Compound, Space group, System, Functional, Calculated Eg [eV], measured
Al3InAs4, P-43m, "+1% uniaxial strain along [110], other dimensions held", GGA-PBE, 1.05, -
CuI (cuprous iodide), "P4/nmm, tetragonal", +2% uniaxial strain along [110], GW (G₀W₀@PBE), 2.27, unstrained CuI (F-43m): band gap 2.95 eV